Calculations on the (110) surface of Mg2AuCd in Fm-3m (4.7 Å film) with DFT-PBEsol yield a surface energy of 0.77 J/m2.
With MACE-MPA-0 (machine-learned potential), we obtain for the (100) surface of Li2Sr2CTe in Pmn21 (8.2 Å film) a surface energy of 0.28 J/m2.
With DFT-PBE, we obtain for the (110) surface of B2 CoAl in Pm-3m (10.1 Å film) a mean distance to the nearest neighbour of 2.445 Å, a distance between the film's outermost nuclei of 8.301 Å and a shortest distance between two atoms of 2.405 Å.
Calculations on neutral V(Ge) (site 2 of 2) in Ge-III (24-atom supercell) with DFT-PBE yield a mean outward shift of the defect site's first shell of neighbours of 0.156 Å and a largest shift of a host atom of 0.826 Å.
Calculations on a neutral H interstitial in LaTaO4 in Cmc21 (24-atom cell, from the pure elements) with MACE-MPA-0+D3(BJ) (machine-learned potential) yield a formation energy of 0.72 eV.
With DFT-PBE, we obtain for GeSi5 in P3m1, No. 156 a lattice constant a of 3.877 Å and a lattice constant c of 19.24 Å.
With MS2, we obtain for a (11-20)-oriented surface of WZ AlAs (4.0 Å thick film) (remark: doubtful: it includes the strain energy of another functional's geometry) a surface energy of 0.70 J/m2.
Calculations on a (11-20)-oriented surface of Hg2SeTe in R3m, No. 160 (4.6 Å thick film) with DFT-r2SCAN yield a calculated smallest direct gap of 1.450 eV.
Calculations on a (010)-oriented surface of Al2CuAg2 in Immm, No. 71 (7.8 Å thick film) with DFT-PBE yield a mean distance to the nearest neighbour of 2.648 Å, a distance between the film's outermost nuclei of 5.940 Å and a shortest distance between two atoms of 2.550 Å.
With DFT-PBE, we obtain for CsCl-type RuSi in Pm-3m, No. 221 a calculated band gap of 0.00 eV. Measurements on RuSi (P213) find a band gap of 0.31 eV (activated resistivity).
Calculations on the (010) surface of orthorhombic MgSiN2 in Pna21 (16.2 Å film) with PBE0@PBE yield an ionization potential of 6.81 eV.
Calculations on InBAlAs3 in Imm2, No. 44 with DFT-PBEsol yield a lattice constant a of 3.823 Å, a lattice constant b of 3.849 Å, a lattice constant c of 17.19 Å, a density of 4.956 g/cm³, a mean distance to the nearest neighbour of 2.335 Å and a shortest distance between two atoms of 2.203 Å.
With DFT-PBE, we obtain for Ta substituting for Re in ReMoO6 in P4/nmm (1 in 4) a density of states within about 0.4 eV of the Fermi level of 0.149 states/eV per atom.
With DFT-r2SCAN, we obtain for a (100)-oriented surface of Al2NiNb in I-4m2, No. 119 (7.5 Å thick film) a calculated band gap of 0.00 eV.
With DFT-r2SCAN, we obtain for Ba4I5Cl3 in Pm a static dielectric constant of 9.1.
With DFT-PBEsol, we obtain for neutral In(As) in In6P3As2Sb in P-4m2, No. 115 (24-atom supercell) a mean outward shift of the defect site's first shell of neighbours of 0.121 Å and a largest shift of a host atom of 0.136 Å.